r²SCAN run on Ag2ZrCl6 in R-3 finished: formation energy = -1.5 eV per atom
GGA-PBEsol run on L12 Ti3Al finished: volume = 16 Å³ per atom; vs measured: Ti3Al (P63/mmc): volume 16.72 Å³/atom (300 K, diffraction)